Ta$_2$Mn$_3$Ir (R-3m, no. 166)
functional: DFT (r2SCAN)
bulk elastic modulus: 178 GPa

Lu2RuIr3 (P63/mmc)
functional: DFT (r2SCAN)
root mean square Fermi velocity: 3.22 10⁵ m/s
plasma frequency along the a axis: 3.10 eV
plasma frequency along the b axis: 3.10 eV
intraband plasma frequency for c-axis polarisation: 4.44 eV

AgCd$_8$Zn$_3$Te$_{12}$ (P1, no. 1)
functional: DFT (r2SCAN)
modulus of rigidity (G): 12 GPa
elastic modulus (E): 34 GPa

Sn3WO6 (C2/c)
functional: r2SCAN+rVV10
volumetric mass density: 6.50 g/cc
decomposition energy (negative if stable): 35 meV per atom
crystal binding energy relative to isolated atoms: 5.39 eV per atom

Rb$_4$SnCl$_6$ (R-3c, no. 167)
functional: r2SCAN+rVV10
average volume per atom: 32.4 Å³ per atom

Cu$_2$ZnGeTe$_2$Se$_2$ (C2, no. 5)
functional: hybrid DFT (HSE06)
theoretical E$_{gap}$: 0.71 eV

SrGaSbO5 (C2/c)
functional: DFT (r2SCAN)
magnetic moment: 0.00 μB per atom

Ag2InAlO4 (P-3m1)
functional: DFT (r2SCAN)
modulus of rigidity (G): 39 GPa
elastic modulus (E): 107 GPa

BaPd$_2$Ga (Pnma, no. 62), (011) slab
functional: r2SCAN+rVV10
surface energy γ: 0.86 J/m^2

Y2Si3O3N4 (P-421m)
functional: an estimate of Ce³⁺'s light (r2SCAN+U ΔSCF and a learned potential's force constants, scaled to measurement)
estimated photon energy of 5d → 4f emission from trivalent cerium: 2.58 eV

Mg$_2$TeSe (R3m, no. 160), Ge atom occupying a Se lattice site (GeSe)
functional: r2SCAN+rVV10, against HSE06's band edges
depth of the donor charge transition level from the CBM: 1.83 eV
defect acceptor level above the valence band edge: 1.25 eV
depth of the deepest CTL from the closest band edge: 1.25 eV
peak emission energy E$_{em}$ of the defect: 0.24 eV
classical energy barrier to non-radiative capture at the defect: 0.01 eV

strontium metaniobate (Pnma, no. 62)
functional: hybrid DFT (HSE06)
theoretical smallest direct gap: 4.44 eV
theoretical band gap with SOC: 4.44 eV
lab value: SrNb2O6 (P21/c): band gap = 4.18 eV (powder, UV-vis diffuse reflectance absorption edge)

Ca4Al6O13 (I-43m)
functional: r2SCAN+rVV10
volumetric mass density: 2.61 g/cc
decomposition energy (negative if stable): 71 meV per atom
crystal binding energy relative to isolated atoms: 6.28 eV per atom
lab value: density = 2.5 g/cm³ (sodalite type, single crystal, directly measured density)

Mg16HfTi7O32 (C2)
functional: r2SCANh
magnetic moment: 0.00 μB per atom

Ba$_2$Pd$_{12}$Ge$_7$ (P-6, no. 174), (10-10) slab
functional: DFT (r2SCAN)
surface energy γ: 0.88 J/m^2

ScMn2Ga5 (I4/mmm), (114) surface
functional: RPBE
RPBE adsorption energy of H: -0.26 eV
adsorption energy of OH calculated with the RPBE functional: -0.95 eV
RPBE adsorption energy of H relative to that of OH: 0.69 eV

Rb$_2$Ge$_2$O$_5$ (C2/c, no. 15)
functional: hybrid DFT (HSE06)
theoretical smallest direct gap: 5.03 eV
volumetric mass density: 3.88 g/cc
decomposition energy (negative if stable): -13 meV per atom

S12A7 (I-4, no. 82)
functional: G0W0 with spin-orbit coupling
theoretical E$_{gap}$: 3.59 eV

KNaMg$_2$Si$_4$O$_{10}$F$_2$ (C2/m, no. 12)
functional: hybrid DFT (HSE06)
theoretical E$_{gap}$: 7.27 eV

KLiZnTe2 (I-4m2)
functional: DFT (r2SCAN)
magnetic moment: 0.00 μB per atom

Al$_2$BiP (I-42d, no. 122), N interstitial defect (N$_{\mathrm{i}}$)
functional: the study of a defect (r2SCAN+rVV10, against HSE06's band edges)
formation energy of the defect with the Fermi level at mid-gap, under growth conditions that favour it: 4.01 eV
formation energy of the interstitial with the Fermi level at midgap, referenced to the pure element: 0.66 eV

Al$_{53}$SbN$_{54}$ (R3, no. 146)
functional: DFT (r2SCAN)
average volume per atom: 10.5 Å³ per atom

Ba$_8$Sr$_2$Au$_3$RhO$_{16}$ (Pmm2, no. 25)
functional: DFT (r2SCAN)
formation energy per atom: -2.13 eV per atom

CdBeS$_2$ (I-42d, no. 122)
functional: r2SCAN+rVV10
bulk elastic modulus: 79 GPa

W$_{15}$CoB$_{16}$ (C2, no. 5), (010) slab, treated as non-magnetic
functional: DFT (r2SCAN)
surface energy γ: 2.71 J/m^2

monocalcium aluminate (P2$_1$/m, no. 11)
functional: DFT (r2SCAN)
volumetric mass density: 3.63 g/cc
decomposition energy (negative if stable): -11 meV per atom
crystal binding energy relative to isolated atoms: 6.27 eV per atom
lab value: CaAl2O4 (P21/c): density = 2.98 g/cm³ (printed as relative density)

FeIr3 (I4/mmm), (112) surface
functional: DFT (r2SCAN)
surface energy γ: 2.38 J/m^2

BaMg$_9$Ag$_2$ (I4$_1$/amd, no. 141), (321) slab
functional: DFT (r2SCAN)
surface energy γ: 0.82 J/m^2

Ca5Sb2Te2 (Cmce)
functional: r2SCAN+rVV10
volumetric mass density: 4.15 g/cc
decomposition energy (negative if stable): 32 meV per atom
crystal binding energy relative to isolated atoms: 3.92 eV per atom

ZrOsGe (P-62m, no. 189)
functional: DFT (r2SCAN)
formation energy per atom: -0.69 eV per atom

LiLa$_2$Ge$_3$ (Fmmm, no. 69), face: (3 1 5)
functional: a learned potential, on slabs that it relaxed and DFT didn't
weighted surface energy ⟨γ⟩ from the Wulff construction (slabs optimised with an ML potential, not with DFT): 1.09 J/m^2
percentage area of the dominant form in the equilibrium habit, from slabs optimised with a machine-learned interatomic potential and not DFT: 33 %
equilibrium crystal shape (ECS) flatness (slabs relaxed by ML potential, not DFT): 1.002
equilibrium morphology elongation (slabs optimised with an ML potential, not with DFT): 1.08
Wulff shape sphericity (MLIP-relaxed slabs, no DFT relaxation): 0.96
{315} contribution to the surface area of the equilibrium crystal shape (ECS), from slabs optimized with an ML potential rather than DFT: 0.00 %

Ba$_3$CuGa$_2$ (C2/c, no. 15)
functional: DFT (r2SCAN)
volumetric mass density: 5.11 g/cc
decomposition energy (negative if stable): 27 meV per atom
crystal binding energy relative to isolated atoms: 2.93 eV per atom
D(E$_F$): 0.70 per eV per atom